When a sheet of PbHgSeTe [P63mc] (2 layers) is calculated with PBEsol+D3(BJ), the cleavage energy is 0.60 J m⁻². When the (110) face of FePt₂Hg [P4/mmm] (4.1 Å film) is calculated with PBE, the workfunction is 4.87 eV. When Zr₂NbN₃ [P3̄m1] is calculated with LAK, the average DOS within approximately ±0.4 eV of the Fermi level is 0.368 states/eV per atom. When a two-dimensional structure of Ge₂BiSb₃Te₈ [Pm] (1 layer) is calculated with HSE06@PBE (remark: doubtful), the EA is 4.63 eV. We ran MACE-MPA-0 (machine-learned potential) on Pt₆NiPdSi₈ [Pm] and found that its ΔH_f is -0.65 eV/atom. When the (100) face of BaCuRuAs₂ [I4̄m2] (8.3 Å film) is calculated with r2SCAN+rVV10 (remark: doubtful: it includes the strain energy of another functional's geometry), the surface energy per unit area is 0.91 J m⁻². We ran r2SCAN+rVV10 on NbVO₅ [Cm] and found that its ΔH_f is -2.68 eV/atom. We ran PBEsol on the (010) face of ordered In₀.₅Al₀.₅P [Cm] (10.0 Å film) and found that its ionization energy is 5.48 eV. We ran PBE on a substitutional Ru impurity at the Os site (Ru_Os) in LuOs₃B₂ [P6/mmm] (1 in 18) and found that its average DOS within approximately ±0.4 eV of the Fermi level is 0.577 states/eV per atom. We ran PBEsol on Ga substituting for Si (next to 4 Si) in GeSi3 [R3m] (under +1% of biaxial strain in the (0001) plane ({111} on the underlying cubic axes), 8.33% Ga) and found that its lattice parameter along the a axis is 3.927 Å and its relative change in mean atomic volume is 0.365 %. When the (010) face of BeZnSTe [Cm] (3.9 Å film) is calculated with PBEsol, the average distance from each atom to its closest neighbor is 2.174 Å, the separation of the film's two opposite outermost atomic planes is 3.213 Å and the shortest nearest-neighbor distance is 2.000 Å. We ran r2SCAN on ordered Si₀.₅Sn₀.₁₂₅Ge₀.₃₇₅ [P4̄3m] and found that its cell volume per atom is 22.7 Å^3/atom. When a two-dimensional structure of ordered MoS₁.₅Te₀.₅ is calculated with PBE0@PBE, the theoretical VBM–CBM gap is 2.75 eV. We ran LDA on the (100) face of TiIrO₄ [Cmmm] (6.4 Å film) and found that its surface energy per unit area is 1.53 J m⁻². When HfZrTi₂Si₈ [Cm] is calculated with SevenNet-l3i5 (machine-learned potential), the bulk modulus K is 147 GPa. When ordered PbTe₀.₅S₀.₅ [P4/mmm] is calculated with PBE, the bulk modulus K is 44 GPa. When MnP-type IrSi [Pnma] is calculated with PBEsol, the ΔH_f is -0.71 eV/atom. As measured, it has a formation enthalpy of -127.6 kJ/mol (powder, high-temperature mixing calorimetry). When the (110) surface of LiH [Fm-3m] (9.9 Å film) is calculated with LAK, the theoretical E_g (direct) is 3.784 eV. We ran PBE on a substitutional Ga impurity at the Cd site (Ga_Cd) (site 5 of 6) in Cd₃S₂Se [P3m1] (1 in 18) and found that its lattice parameter along the a axis is 4.243 Å, its c lattice constant is 20.81 Å and its relative change in mean atomic volume is -0.153 %. When InAlN2 [Pna21] is calculated with HSE06@PBE, the theoretical VBM–CBM gap is 2.59 eV. Measurements on Al0.5In0.5N (alloy, wurtzite, P63mc) find an optical gap of 2.56 eV (film, sputtered on sapphire, degenerate n-type 10^20-10^21 cm-3, Burstein-Moss shifted). When the (0001) face of dhcp Co (6.0 Å film) is calculated with PBE, the average DOS within approximately ±0.2 eV of the Fermi level is 1.138 states/eV per atom, the spin polarization around the Fermi energy is -72.88 % and the maximum site-projected spin moment is 1.710 Bohr magnetons. When Hg₃S₂Te [P3m1] is calculated with HSE06, the theoretical E_gap (HOMO-LUMO) is 0.000 eV. We ran PBEsol on the (101̄0) face of C14 Be₂V (11.3 Å film) and found that its surface energy per unit area is 3.02 J m⁻². When a sheet of AsSbSTe2 (under +1.5% of biaxial strain in its plane) is calculated with PBE, the theoretical largest spacing between adjacent energy levels near the Fermi level is 0.858 eV and the theoretical E_gap (HOMO-LUMO) is 0.858 eV.